Computed values

ScMn2Ni3Sb3 (space group Imm2, no. 44) by r2SCAN -> volume 17.8 Å³ per atom
CeMgF6 (space group R-3, no. 148) by r²SCAN+rVV10 -> volume 14.2 Å³ per atom
AgMoF8 (space group I-4m2, no. 119) by HSE06 -> volume 14.6 Å³ per atom
CuScS2 (space group R-3m, no. 166) by r²SCAN+rVV10 -> volume 21.4 Å³ per atom [observed: CuScS2 (P3m1): volume 18.40 Å³/atom (diffraction)]
Li3MgTaO5 (space group P-1, no. 2) by r2SCAN -> volume 9.2 Å³ per atom
Ni2Co3O8 (space group R-3m, no. 166) by r²SCAN+U -> volume 10.4 Å³ per atom
TbCu4Au (space group F-43m, no. 216) by PBE -> volume 15.2 Å³ per atom
ordered Li4Sn0.5Si0.5 (space group R-3m, no. 166) by r2SCAN -> volume 16.6 Å³ per atom
LiBi3O6 (space group R3, no. 146) by r²SCAN+D4 -> volume 14.9 Å³ per atom
Bi2Se3 (space group P63cm, no. 185) by r²SCAN+rVV10 -> volume 30.9 Å³ per atom [observed: Bi2Se3 (R-3m): volume 28.38 Å³/atom (diffraction)]
PaB12 (space group Fm-3m) by PBE -> volume 8.1 Å³ per atom
BaCaIrH5 (space group C2/m, no. 12) by r2SCAN -> volume 14.0 Å³ per atom
Tl2CaO4 (space group Fd-3m) by r²SCAN+rVV10 -> volume 15.5 Å³ per atom [observed: Tl2CaO4 (Cmcm): volume 13.72 Å³/atom (diffraction)]
monoclinic CaGa2O4 by r2SCAN -> volume 13.2 Å³ per atom [observed: volume 13.29 Å³/atom (diffraction)]
RbCd4S4Cl (space group P3m1, no. 156) by r2SCAN -> volume 27.1 Å³ per atom
CdS2O7 (space group P-1, no. 2) by r2SCAN -> volume 14.8 Å³ per atom
NaAu2AsP2 (space group C2/c, no. 15) by r²SCAN+rVV10 -> volume 20.2 Å³ per atom
PbCu3V2O8Cl2 (space group Ibam, no. 72) by r2SCAN -> volume 14.4 Å³ per atom [observed: volume 14.53 Å³/atom (diffraction)]
CdGaBO4 (space group I-4, no. 82) by r2SCAN -> volume 11.5 Å³ per atom
MgNiSi2 (space group C2221, no. 20) by r2SCAN -> volume 14.5 Å³ per atom
Na4CuNiS4 (space group P-1, no. 2) by r2SCAN -> volume 19.9 Å³ per atom
Ca2MnGe2 (space group C2/m, no. 12) by r2SCAN -> volume 22.5 Å³ per atom
Nb3O7 (space group I-4m2, no. 119) by PBEsol -> volume 13.5 Å³ per atom
BaCu2Te2 (space group Pnma, no. 62) by r2SCAN -> volume 25.9 Å³ per atom
LiTa3B6 (space group P-1, no. 2) by PBE -> volume 9.9 Å³ per atom
Na3SbS4 (space group I-43m) by r2SCAN -> volume 23.2 Å³ per atom [observed: Na3SbS4 (P-421c): volume 23.39 Å³/atom (diffraction)]
Ti4CoC3 (space group P63/mmc, no. 194) by r2SCAN -> volume 11.2 Å³ per atom
KCr2O4 (space group C2/m, no. 12) by PBE -> volume 13.5 Å³ per atom
Li2BeB2O5 (space group C2221, no. 20) by r2SCAN -> volume 7.0 Å³ per atom
Rb3Au7 (space group Cmmm, no. 65) by HSEsol -> volume 27.1 Å³ per atom [observed: volume 26.86 Å³/atom (diffraction)]
Li2Mn(OH)6 (space group R3, no. 146) by r²SCAN+rVV10 -> volume 6.9 Å³ per atom
Pd2PbSn3 (space group P-4m2, no. 115) by r2SCAN -> volume 23.4 Å³ per atom